When cubic LiIn2AlCl6 (Fm-3m) is calculated with DFT-r2SCAN, the average volume per atom is 23.2 A^3/atom.
When rhombohedral Al5N2P2As (R3m) is calculated with DFT-HSE06, the average volume per atom is 16.5 A^3/atom.
When Ga3SbN3As (P3m1) is calculated with DFT-r2SCAN, the average volume per atom is 14.8 A^3/atom.
When ZrGeTe (P4/nmm) is calculated with MS-PBEl, the average volume per atom is 21.4 A^3/atom. In the lab, it shows a volume of 21.42 Å³/atom (diffraction).